First-principles data

At the HSE06@PBE level, sphalerite-type CdTe (+3.6% isotropic strain within the (001) plane) shows a calculated lowest direct bandgap of 1.190 eV. Experimentally, unstrained CdTe (F-43m) has a band gap of 1.56 eV (bulk).
At the PET-MAD-S 1.6 (machine-learned potential) level, AlB2-type ScB2 (P6/mmm) (remark: without LO-TO splitting) shows a highest phonon wavenumber at q = 0 (without LO–TO splitting) of 705 cm-1.
At the DFT (r2SCAN) level, K3Li5S4 (P-43m) (remark: doubtful: it includes the strain energy of another functional's geometry) shows an E_f of -1.18 eV atom⁻¹.
At the PBE+D3 level, B2NP (Amm2) shows a bulk modulus B_0 of 158 GPa.
According to GW (G0W0 from PBE), rock-salt KH has a calculated lowest direct bandgap of 6.110 eV.
At the DFT (r2SCAN) level, CuAl2 (P-3m1) (in the unit cell of NiAl2) (remark: doubtful) shows a Fermi velocity averaged over the Fermi surface of 9.607 10⁵ m/s.
According to DFT (PBEsol), zinc-blende AlSb (pressure: 2 GPa) has a Voigt–Reuss–Hill shear modulus of 28.88 GPa, an aggregate Young's modulus Y (VRH) of 75.06 GPa, an elastic stiffness c11 of 88.50 GPa, an elastic stiffness c12 of 49.46 GPa and an elastic stiffness c44 of 37.54 GPa. In the lab, AlSb (F-43m) at ambient pressure shows a Young's modulus of 83 GPa (polycrystal, 298 K), a C11 of 87.7 GPa and a C44 of 41.6 GPa (300 K). In the lab, AlSb (zinc blende, F-43m) at ambient pressure shows a C12 of 43.41 GPa (300 K). In the lab, AlSb (zincblende, F-43m) at ambient pressure shows a shear modulus of 31.1 GPa (isotropic polycrystal average).
According to MACE-MPA-0 (machine-learned potential), Hf2CB (R-3m) (remark: without LO-TO splitting) has a highest phonon wavenumber at q = 0 (without LO–TO splitting) of 539 cm-1.
At the DFT (PBEsol) level, α-Zr (P63/mmc) (at 2 GPa) shows a lowest Γ-point phonon frequency excluding acoustic modes (imaginary reported as negative) of 64.56 cm-1, a basal-plane resistivity due to electron-phonon scattering at room temperature of 53.14 uOhm cm, a c-axis electron-phonon resistivity at room temperature of 42.94 uOhm cm, an electron-phonon coupling parameter of 0.741 and an electronic mean free path at room temperature of 3.038 nm. Measurements on Zr (hcp, P63/mmc) find an electron–phonon coupling constant of 0.41 (by McMillan's formula, Coulomb pseudopotential taken as 0.13). Measurements on Zr (hcp, P63/mmc) at ambient pressure find a resistivity of 40 μΩ cm (293 K).
At the SevenNet-l3i5 (machine-learned potential) level, NbAl (P-3m1) shows a lowest Γ-point phonon frequency excluding acoustic modes (imaginary reported as negative) of 22.74 cm-1.
At the PET-OMAD-S (machine-learned potential) level, YScAl2N4 (R-3m) shows an E_f of -1.52 eV atom⁻¹.
At the DFT (PBEsol) level, L10 AuCu (P4/mmm) (+1.5% biaxial strain in the (001) plane, other dimensions held) shows a N(E) within ~0.2 eV of E_F of 0.315 states/eV per atom, a Fermi velocity averaged over the Fermi surface of 11.00 10⁵ m/s, a direction-averaged Drude plasma frequency of 8.438 eV, a bare in-plane plasma frequency ω_p,ab of 8.527 eV, a ħω_p,c of 8.257 eV and a directionally averaged resistivity–mean free path product of 7.985 10⁻¹⁶ Ω m².
According to DFT (r2SCAN), LaIn3 (Pm-3m) has a lowest Γ-point phonon frequency excluding acoustic modes (imaginary reported as negative) of 67.60 cm-1, an electron-phonon coupling parameter of 0.594 and an electronic mean free path at room temperature of 7.622 nm. Experimentally, it has an electron–phonon coupling constant of 0.44 (by McMillan's formula, from Tc and heat capacity).
At the DFT (PBEsol) level, Li2O (Fm-3m) shows an atomic volume of 8.0 Å3/atom. As measured, Li2O (Fm-3m) has a volume of 8.26 Å³/atom (diffraction).
According to rev-vdW-DF2, GeSi3 (P-4m2) has a calculated bandgap energy of 0.32 eV.
According to DFT (PBEsol), ZrTiSi (R3m) has a lowest Γ-point phonon frequency excluding acoustic modes (imaginary reported as negative) of 211.6 cm-1.
At the HSEsol level, Ga2S3 (R-3c) shows a calculated lowest direct bandgap of 1.808 eV. Experimentally, Ga2S3 (Cc) has a band gap of 2.8 eV.
At the GLLB-SC level, KO3Br (R3m) shows an electron band mass of 0.74 m0.
According to DFT (PBEsol), hcp Cd (P63/mmc) (+0.75% biaxial strain in the (10-10) plane) has an electron-phonon coupling parameter of 0.501 and an electronic mean free path at room temperature of 14.31 nm. Measurements on unstrained Cd (P63/mmc) find an electron–phonon coupling constant of 0.42 (empirical value).
At the DFT-LDA level, Hf2CN (P4/mmm) shows a θ_D from elastic constants of 571.3 K.
At the DFT (r2SCAN) level, ZrCO4 (I41/amd) (remark: doubtful) shows an electron band mass of 3.79 m0.
According to DFT (PBEsol), BeTe (F-43m) (+1% uniaxial strain along [111], other dimensions held) has an electron band mass of 0.34 m0.
According to DFT (PBEsol), rock-salt LiCl (Fm-3m) has a calculated lowest direct bandgap of 6.355 eV. In the lab, it shows a band gap of 9.4 eV.
At the PET-OMat-S (machine-learned potential) level, wurtzite AlAs (P63mc) shows an atomic volume of 23.6 Å3/atom. When AlAs (F-43m) is measured, the volume is 22.67 Å³/atom (diffraction).
At the GLLB-SC level, TiSi2C3 (I-4m2) (+0.5% isotropic strain within the (001) plane) shows a calculated lowest direct bandgap of 1.765 eV.
According to DFT (r2SCAN), TiHfCN (P3m1) has an atomic volume of 11.0 Å3/atom.
According to PET-OMAD-S (machine-learned potential), Pb2ZnTe3 (P-3m1) has an elastic stiffness c44 of 20.58 GPa, a polycrystalline Poisson's ratio ν (Hill average) of 0.376, a longitudinal sound speed in the polycrystalline material of 2.752 km s⁻¹, a transverse wave speed c_T in a polycrystalline solid of 1.228 km s⁻¹ and a θ_D from elastic constants of 133.6 K.
At the GFN1-xTB (tight binding) level, CuAu-I GaAlAs2 (+2.4% isotropic strain within the (110) plane) shows a strain energy E_s of 6.211 meV per atom and an average in-plane stress (tensile positive) of 1.750 GPa.
According to DFT (PBEsol), CsCl-type YAu has an atomic volume of 22.4 Å3/atom. In experiments on it, the volume is 22.54 Å³/atom (diffraction).
According to HSE06@PBE, K2MgI4 (I4/mmm) has a calculated lowest direct bandgap of 3.819 eV.
According to MACE-MPA-0 (machine-learned potential), Au2AgSn (P-6m2) has a lowest Γ-point phonon frequency excluding acoustic modes (imaginary reported as negative) of 63.92 cm-1.
According to MACE-MPA-0 (machine-learned potential), TiWRuCu (P4mm) (remark: without LO-TO splitting) has a highest phonon wavenumber at q = 0 (without LO–TO splitting) of 224 cm-1.